DFT results

According to WC, BC8 Sn has a volume of 32.0 Å³ per atom. In experiments on Sn (I41/amd), the volume is 27.06 Å³/atom (298 K, diffraction).
At the PBEsol level, orthorhombic SbNbO₄ in Cmmm (at 8 GPa) (remark: without LO-TO splitting) shows an ω_max(Γ) of 689 cm-1.